Ti2Co5Ag3 (P3m1) / r2SCAN meta-GGA (remark: doubtful: it includes the strain energy of another functional's geometry) / ΔEf: 0.29 eV/atom
W2STe3 (P-3m1) / rVV10 / ΔEf: -0.14 eV/atom
YPdGa (Pnma) / DFT (PBEsol) / ΔEf: -0.93 eV/atom
Cd3Zn2Te5 (Cm) / GAM / ΔEf: -0.36 eV/atom
In2Te (C2/m) / HSE06 hybrid DFT (remark: doubtful: it includes the strain energy of another functional's geometry) / ΔEf: -0.21 eV/atom; vs experimental value: In2Te (phase not stated): formation enthalpy -19.1 kcal/mol (298 K)
Co3NiGe8 (C2) / BEEF-vdW (remark: doubtful: it includes the strain energy of another functional's geometry) / ΔEf: -0.09 eV/atom
barium disilicide (BaSi2) (Pnma) / HSE06 hybrid DFT (remark: doubtful: it includes the strain energy of another functional's geometry) / ΔEf: -0.39 eV/atom; vs experimental value: formation enthalpy -140 kJ/mol, or -0.484 eV/atom (powder, Knudsen effusion vapour pressures)
BaPbHfNbO6 (F-43m) / DFT-LDA (remark: doubtful: it includes the strain energy of another functional's geometry) / ΔEf: -3.00 eV/atom